First-principles data

Pd1 Pt3 Si4 Ti2 Zr2 in Fmm2, No. 42 was studied in PBEsol, where its electron band mass equals 0.53 m0. Within PBEsol, Mg2 Ti3 in R-3m, No. 166 (ε_biax = -1.6% in the (0001) plane) is found to have a minimum optical phonon frequency ω_min at the Γ point (imaginary modes negative) of 153.8 cm^-1. RbIF6 in R-3 was studied in r2SCAN, where its crystallographic density Dx equals 4.015 g/cm³, its mean nearest-neighbour distance equals 2.119 Å, its unit cell dimension a equals 7.731 Å, its lattice parameter c equals 7.822 Å and its average distance from the Rb site to its 12 nearest neighbors equals 3.055 Å. Within PBEsol, NbWRu6Si4 in I4/mmm (+0.5% uniaxial strain along [001]) is found to have a unit cell dimension a of 4.072 Å, a lattice parameter c of 19.07 Å, a crystallographic density Dx of 10.46 g/cm³, a mean nearest-neighbour distance of 2.522 Å, a shortest Nb–neighbor distance in the first coordination shell of 2.768 Å and a maximum distance from Nb to its first-shell neighbors of 3.251 Å. BaCaS2 in R-3m (+0.8% biaxial strain in the (0001) plane) was studied in PET-MAD-S 1.6 (machine-learned potential), where its elastic strain energy equals 1.042 meV/atom and its avg. in-plane stress (+ = tension) equals 0.744 GPa. Within optB88-vdW, Br2 Cl4 Hf1 K2 in I4/m, No. 87 (remark: doubtful) is found to have an electron band mass of 1.90 m0. In experiments on unstrained Cu1 F6 Pt1 (P-1), the volume is 12.28 Å³/atom (diffraction). Within PBEsol, Cu1 F6 Pt1 in R-3, No. 148 (under uniaxial strain of -2% in the [0001] direction) is found to have a V/N of 12.3 Å³/atom. Within MS1, In1 Si1 Y2 in Amm2, No. 38 is found to have an E_form of -0.66 eV per atom. TaNbNi in P4/nmm was studied in r2SCAN, where its electronic density of states near the Fermi level (within about 0.4 eV) equals 0.826 states/eV per atom. Cd2 Se3 Te1 Zn2 in R3m, No. 160 was studied in r2SCAN+rVV10, where its calculated VBM–CBM gap equals 0.88 eV. Within LDA, Ga1 In1 S5 Te1 in P1, No. 1 is found to have a calculated VBM–CBM gap of 1.61 eV. Within HSE06, NaCl-type baria (ε_biax = +0.5% in the (110) plane) is found to have a V/N of 21.3 Å³/atom. Within r2SCAN, Ca1 Ga1 Pt1 Y1 in Amm2, No. 38 is found to have a unit cell dimension a of 4.087 Å, a lattice constant b of 4.025 Å, a lattice parameter c of 11.49 Å, a crystallographic density Dx of 6.919 g/cm³ and a mean nearest-neighbour distance of 2.810 Å. Within MACE-MPA-0 (machine-learned potential), Hf1 Mo1 S8 Sn2 in C2/m, No. 12 is found to have a minimum optical phonon frequency ω_min at the Γ point (imaginary modes negative) of -31.59 cm^-1. Ti2VMoN2 in Imm2 was studied in r2SCAN+rVV10, where its E_form equals -1.09 eV per atom. Within PBEsol, Al1 Ni1 Zn1 Zr1 in P-6m2, No. 187 is found to have a V/N of 15.2 Å³/atom.